A neutral Si vacancy (site 2 of 3) in a sheet of Si3H (periodic cell with 32 atoms) was studied in DFT (LDA), where its work function equals 4.82 eV.

Within DFT (r2SCAN), the (100) surface of FeNi2 in I4/mmm (3.8 Å film) (remark: doubtful: it includes the strain energy of another functional's geometry) is found to have a surface energy of 2.48 J/m2.

Within PET-OMAD-S (machine-learned potential), the (100) surface of Mo2W5 in Fmmm, orthorhombic (d_slab = 7.9 Å) is found to have a surface energy of 4.10 J/m2.

A nanosheet of BiYTe3 in R3m, rhombohedral (1-layer) was studied in HSE06@PBE, where its calculated band gap equals 1.84 eV.

Within DFT-PBE, ordered LuTa0.5Nb0.5O4 in P2, monoclinic is found to have a lattice constant a of 5.089 Å, a lattice constant b of 5.507 Å and a lattice constant c of 5.265 Å.

ordered Sn0.5Si0.5O2 in C222_1, orthorhombic was studied in DFT-PBEsol, where its electron effective mass equals 0.54 m_e.

Within DFT-PBEsol, ordered InP0.2As0.8 in R3m, rhombohedral is found to have a formation energy of -0.19 eV/atom.

The (100) surface of stishovite (SiO2) in P42/mnm (6.3 Å film) was studied in DFT-PBEsol, where its ionization potential equals 8.76 eV. In experiments on SiO2 (amorphous), the ionisation energy is 9.4 eV.

A neutral S vacancy (next to 5 Bi and 1 Sb) in a sheet of Bi3SbS3Te3 (periodic cell with 20 atoms) was studied in HSE06@PBE (remark: doubtful), where its ionization potential equals 4.86 eV.

HfTiCN in R3m, rhombohedral was studied in DFT-PBEsol, where its lattice constant a equals 3.126 Å, its lattice constant c equals 15.25 Å, its density equals 9.744 g/cm³, its mean distance to the nearest neighbour equals 2.187 Å and its shortest distance between two atoms equals 2.159 Å.

Within MACE-MPA-0 (machine-learned potential), W4Ag in I4/mmm is found to have a bulk modulus of 222 GPa.

Within PW91, a neutral S self-interstitial in NaLuS2 (sodium lutetium sulfide) in R-3m, rhombohedral (28-atom cell, chemical potentials of the pure elements) is found to have a formation energy of 1.55 eV.

Within DFT-PBE, the (010) surface of cubic palladium diselenide (d_slab = 6.3 Å) is found to have a work function of 5.11 eV. Experiment gives PdSe2 (puckered pentagonal layered, Pbca) a work function of 4.88 eV (film, 20 layers, Kelvin probe force microscopy).

Within DFT-PBE, ordered Zn0.4Cd0.6S0.6Se0.4 in Cm, monoclinic is found to have a mean distance from Cd to its 4 nearest neighbours of 2.596 Å and a mean distance from Zn to its 4 nearest neighbours of 2.438 Å.

ordered Cs0.5K0.5Cl in Cmcm, orthorhombic was studied in DFT (LDA) (remark: doubtful), where its hole mass (harmonic mean over directions) equals 2.547 m_e.

Within DFT-PBE, a neutral Bi-on-Tl antisite in TlBiS2 in R-3m (28-atom cell) (remark: doubtful) is found to have a net spin moment of the cell of 0.245 μB and a largest spin moment on one atom of 0.052 μB.

The (11-20) surface of ordered PbS0.5Se0.5 in R-3m, rhombohedral (d_slab = 4.2 Å) was studied in WC, where its electron affinity equals 3.03 eV.

ordered Sc0.875In0.125N in C2/m, monoclinic was studied in DFT-PBE, where its formation energy equals -1.60 eV/atom.

α-tin monoselenide in Pnma, orthorhombic was studied in rev-vdW-DF2, where its lattice constant a equals 11.71 Å, its lattice constant b equals 4.208 Å, its lattice constant c equals 4.439 Å, its density equals 6.000 g/cm³, its mean distance to the nearest neighbour equals 2.777 Å and its mean spacing of the layers equals 5.857 Å. Measurements on it find a = 11.516, b = 4.151, c = 4.446 Å (295 K, powder XRD, on the paper's own axes) and a density of 6.18 g/cm³ (theoretical (fully dense) density).

Al2Co in P-3m1, trigonal was studied in DFT (LDA), where its magnetic moment equals 0.08 μB/atom.

A sheet of β-GaSe in P63/mmc (3 layers) was studied in HSE06+D3(BJ), where its electron affinity equals 3.63 eV. When GaSe (phase not stated) is measured, the electron affinity is 3.35 eV.

Within DFT-PBE, a neutral F interstitial in ZnTe in F-43m (32-atom cell) is found to have a calculated widest gap near the Fermi level of 1.129 eV and a calculated gap between filled and empty levels of 0.000 eV. When undoped ZnTe (F-43m) is measured, the band gap is 2.39 eV (2 K).

Within DFT-PBE, the (111) surface of PbF2 (lead(II) fluoride) in Fm-3m, cubic (d_slab = 3.5 Å) is found to have a calculated band gap of 3.57 eV. In the lab, bulk PbF2 (cubic, Fm-3m) shows a band gap of 5.0 eV.

Ti2Zr2NbHfN6 in Amm2, orthorhombic was studied in DFT-PBEsol, where its density equals 8.140 g/cm³, its mean distance to the nearest neighbour equals 2.150 Å, its lattice constant a equals 4.409 Å, its lattice constant b equals 4.429 Å, its lattice constant c equals 13.24 Å and its mean distance from Hf to its 6 nearest neighbours equals 2.205 Å.